DFT results

formula  space group  method  result  measured
CsRbAg2S2  P4mm, No. 99  HSE06  average volume per atom 27 Å3/atom  -
chalcopyrite MgSiAs2  -  B1WC  calculated lowest direct bandgap 1.896 eV  band gap = 1.83 eV